tetragonal InLiPt₂ [#123], with the lattice vectors of Pt₂CuIn by DFT (r2SCAN) => density of electronic states g(E) within roughly 0.2 eV on either side of the Fermi level 0.289 states/eV per atom, average band velocity magnitude at EF 8.710 10⁵ m/s
trigonal Ag₂AlGaO₄ [#164] by DFT-PBEsol => Voigt–Reuss–Hill shear modulus 55.71 GPa, Young's modulus (Voigt–Reuss–Hill average) 150.0 GPa, C11 269.9 GPa, C12 88.19 GPa, C13 80.04 GPa
Ni4MnC2Si [I4/mcm] by DFT-PBE => maximum site-projected spin moment 2.580 μB
cubic P₂RbSb [#227], with the lattice vectors of CsSbP₂ by DFT (r2SCAN) => density of electronic states g(E) within roughly 0.2 eV on either side of the Fermi level 0.933 states/eV per atom
orthorhombic FeSi₃Tm [#65] by DFT-PBE => heat of formation -0.54 eV atom⁻¹
cubic AlInLi₂ [#225] by DFT-PBE => bulk elastic modulus 38 GPa
tetragonal F₅LiNa₄ [#139], (001)-plane biaxial strain: +2%, cell clamped out of plane by DFT (r2SCAN) => E(ε) − E(0) 3.771 meV atom⁻¹, average in-plane stress (σxx + σyy)/2 (tensile > 0) 2.489 GPa
ReSeTe, free-standing 2D crystal by DFT (r2SCAN) (remark: doubtful) => work function 3.59 eV
Li2SeO [P63mc], on the lattice of Li2SO by DFT (r2SCAN) => density of electronic states g(E) within roughly 0.2 eV on either side of the Fermi level 0.151 states/eV per atom
3R-CuLaO₂ by DFT-PBEsol (remark: without LO-TO splitting) => top zone-centre optical mode 648 cm^-1 [observed: highest zone-centre phonon = 652 cm⁻¹ (3-layer polytype, powder, Raman)]
rutile GeO2 [P42/mnm] by PBE+D3 => calculated band-gap energy 0.71 eV [observed: band gap = 4.68 eV (rutile)]
tetragonal As₂BrIO₂ [#99] by PBE+D3(BJ) => calculated band-gap energy 0.37 eV
In4GaAl3N8 [Cm] by HSE06@PBE => calculated Eg (direct) 1.729 eV
tetragonal HZO [#115], +0.8% biaxial strain parallel to (001) by SevenNet-0+D3(BJ) (machine-learned potential) => volume 11.4 Å^3/atom
3R-CuO₂Sc, +0.75% shear deformation between [112̄0] and [11̄00] by DFT-PBEsol (remark: doubtful) => harmonic mean of the directional hole effective masses 0.895 m_e
Cs3PdF5 [P4/mbm] by DFT-PBE => heat of formation -2.27 eV atom⁻¹
monoclinic Hf₂O₈SiZr [#6] by HSE06@PBE => calculated Eg (direct) 4.678 eV
Fe2Co3Ni3 [P4mm], -0.5% uniaxial strain along [001] by DFT-PBEsol => lattice parameter a 3.493 angstrom, unit cell dimension c 6.926 angstrom, ρ_calc 9.129 g/cc, mean NN distance 2.450 angstrom, minimum first-shell distance around Fe 2.438 angstrom, maximum first-shell bond length around iron 2.480 angstrom
orthorhombic Li₂NiO₂ by DFT-PBEsol => calculated band-gap energy 0.55 eV
tetragonal F₂HfTe [#123], -1% biaxial strain parallel to (001) by DFT-PBEsol => volume 22.6 Å^3/atom
tetragonal LaMn₂NaO₆ [#123] by MACE-MPA-0 (machine-learned potential) (remark: not the ground state) => bulk elastic modulus 146 GPa
hexagonal Ca₄MnS₅ [#187] by DFT-PBE => volume 26.9 Å^3/atom
orthorhombic Ca₂GeZn [#69] by SevenNet-l3i5 (machine-learned potential) => Voigt–Reuss–Hill shear modulus 18.46 GPa, Young's modulus (Voigt–Reuss–Hill average) 47.83 GPa, highest Γ-point phonon frequency of the simulation cell 194.5 cm^-1
SnSi3O8 [Cmmm] by HSEsol => calculated band-gap energy 5.26 eV